When CoIr2Rh in C2/m is calculated with r2SCAN meta-GGA (remark: not the ground state), the net magnetization is 0.59 Bohr magnetons per atom.
We ran GGA-PBE on Ba2O6RuTa in P4/mmm and found that its net magnetization is 0.11 Bohr magnetons per atom.
When CoMnV2 in P4/mmm is calculated with DFT-LDA, the net magnetization is 0.25 Bohr magnetons per atom.
When Co5HfLa3O14 in P1 is calculated with r2SCAN meta-GGA, the net magnetization is 0.17 Bohr magnetons per atom.
When AgCdNiF6 in P-31c is calculated with PBE+U, the net magnetization is 0.33 Bohr magnetons per atom.
When LiFe2BiO4 in P4/nmm is calculated with PBE+U, the net magnetization is 0.00 Bohr magnetons per atom.
When Bi2CoO6Sr2 in Cmmm is calculated with PBE+U, the net magnetization is 0.04 Bohr magnetons per atom.
We ran GGA-PBE on AlCo2Fe in P4/mmm and found that its net magnetization is 1.27 Bohr magnetons per atom. Experiment gives AlCo2Fe (Heusler, Fm-3m) a saturation moment per atom of 1.3 μB.
We ran DFT-LDA on RuNiCu2 in P4/mmm and found that its net magnetization is 0.36 Bohr magnetons per atom.
We ran PBE+U on FeInO5Zn2 in P6_3/mmc and found that its net magnetization is 0.56 Bohr magnetons per atom.
We ran r2SCAN meta-GGA on CoFeNi in I4mm (under biaxial strain of -1% in the (100) plane) and found that its net magnetization is 1.78 Bohr magnetons per atom. In the lab, unstrained Fe0.333Co0.333Ni0.333 (alloy, Fm-3m) shows a saturation moment per atom of 1.702 μB (5 K, SQUID magnetometry).
When Nd2O6TiZn in P4/mmm (under 5 GPa) is calculated with GGA-PBEsol, the net magnetization is 0.63 Bohr magnetons per atom.
We ran LAK on CoMn in P4/mmm and found that its net magnetization is 0.89 Bohr magnetons per atom.
We ran GGA-PBE on As5Nb4V2 in Ibam and found that its net magnetization is 0.00 Bohr magnetons per atom.
We ran r2SCAN meta-GGA on FeGe2LaPd in F222 (-2.4% biaxial strain in (001), no Poisson relaxation) and found that its net magnetization is 0.00 Bohr magnetons per atom.
We ran optB88-vdW on infinite-layer FeO2Sr in P4/mmm (magnetic moments reversed on every other (110) plane) and found that its net magnetization is 0.00 Bohr magnetons per atom.
When CaCo2O8Si2 in P1 is calculated with r2SCAN meta-GGA, the net magnetization is 0.61 Bohr magnetons per atom.
When iron palladium (FePd) in Pm-3m is calculated with GGA-PBEsol (remark: not the ground state), the net magnetization is 1.69 Bohr magnetons per atom. Experimentally, Fe0.5Pd0.5 (alloy, Fm-3m) has a saturation moment per atom of 1.604 μB.
When nickel bromide (NiBr2) in R-3m (+2.4% biaxial strain in (0001), no Poisson relaxation) is calculated with GGA-PBE, the net magnetization is 0.67 Bohr magnetons per atom.
When Co2MoNi in Pmm2 (lattice parameters set to MnCo2Ni values) is calculated with GGA-PBEsol, the net magnetization is 0.42 Bohr magnetons per atom.
When Zn2Fe2Ta2O9 in C2 is calculated with PBE+U, the net magnetization is 0.53 Bohr magnetons per atom.
We ran PBE+D3(BJ) on ReSe8W3 in P-6m2 and found that its net magnetization is 0.04 Bohr magnetons per atom.
When gallium ferrite (FeGaO3) in R32 is calculated with AM05, the net magnetization is 0.00 Bohr magnetons per atom. When FeGaO3 (orthorhombic Pc2_1n, Pna21) is measured, the saturation moment per atom is 0.09 μB (ceramic, 5 K, vibrating sample magnetometry).
We ran GGA-PBE on Cd3MnSe4 in Pmm2 and found that its net magnetization is 0.00 Bohr magnetons per atom.
When NbTiO4 in I-4m2 is calculated with r2SCAN meta-GGA, the net magnetization is 0.13 Bohr magnetons per atom.
We ran DFT-LDA on Cu3GeO6Sn2 in Pmm2 (under 6 GPa) and found that its net magnetization is 0.16 Bohr magnetons per atom.
When CDyRh3 in Pm-3m is calculated with HSE06 hybrid DFT, the net magnetization is 1.03 Bohr magnetons per atom.
We ran GGA-PBEsol on Co2Cu in I4/mmm and found that its net magnetization is 1.06 Bohr magnetons per atom.
We ran GGA-PBE on Co2Fe3Mn in P4/mmm (under biaxial strain of -1% in the (001) plane) and found that its net magnetization is 2.03 Bohr magnetons per atom.
We ran DFT-LDA on TiCo in P4/mmm (at 9 GPa) and found that its net magnetization is 0.00 Bohr magnetons per atom.
We ran GGA-PBE on O3PbRu in Imma and found that its net magnetization is 0.24 Bohr magnetons per atom.
When RhV4Zr9 in P6_3/mmc is calculated with GGA-PBE, the net magnetization is 0.00 Bohr magnetons per atom.